| formula | space group | system | experiment | method | result |
|---|---|---|---|---|---|
| tetragonal BaPbO3 | I4/mcm | - | BaPbO3 (C2/m): volume 15.47 Å³/atom (diffraction) | SevenNet-l3i5+D3(BJ) (machine-learned potential) | volume 16.1 Å³ per atom |
| (001)-oriented orthorhombic AuCuSn₂ surface | Pnnm | film thickness 4.3 Å | - | LDA | density of states within about 0.2 eV of the Fermi level 0.561 states/eV per atom |